First-principles data

Q: What does r2SCAN give for AlHNi3 (space group Pm-3m, cubic)?
A: The shear modulus μ is 105 GPa and the modulus of elasticity in tension is 269 GPa.

Task: estimate the r2SCAN result for NiSi3U (space group Cmmm, orthorhombic) (non-spin-polarized).
Answer: atomic volume 15.8 A^3/atom

Task: estimate the PBE result for Bi2CoTi4 (space group I4/mcm, tetragonal).
Answer: atomic volume 19.5 A^3/atom

Task: estimate the r2SCAN+rVV10 result for Sn2P2S6 (space group P-31c).
Answer: atomic volume 24.9 A^3/atom
Measurements on Sn2P2S6 (P21/c) find a volume of 22.66 Å³/atom (diffraction).

Task: estimate the r2SCAN+rVV10 result for LiBiF6 (space group R-3).
Answer: shear modulus μ 22 GPa and modulus of elasticity in tension 53 GPa

Task: estimate the G₀W₀@r2SCAN result for HNaS (space group P2_1/m, monoclinic) (gap: G0W0, wavelength: 589, thickness: 500).
Answer: theoretical G₀W₀ quasiparticle gap to which the spectrum is aligned 5.81 eV

Task: estimate the r2SCAN result for GaPd (space group P2_13, cubic).
Answer: shear modulus μ 57 GPa and modulus of elasticity in tension 150 GPa

Task: estimate the r2SCAN result for AgCsTe (space group Cmcm, orthorhombic).
Answer: r2SCAN-calculated ε_inf 4.30

Q: What does r2SCAN give for CrMoP2 (space group P6_3/mmc, hexagonal)?
A: The shear modulus μ is 106 GPa and the modulus of elasticity in tension is 253 GPa.

Task: estimate the HSE06+D3 result for CuIO6Zr (space group P312, trigonal).
Answer: total magnetic moment per atom 0.00 Bohr magnetons per atom

Task: estimate the PBE result for InLiTe2 (space group P-4m2, tetragonal).
Answer: formation energy -0.63 eV/atom

Q: What does r2SCAN+rVV10 give for LiHo(CN2)2 (space group Pnma) (remark: 4f moments left out)?
A: The total magnetic moment per atom is 0.00 Bohr magnetons per atom.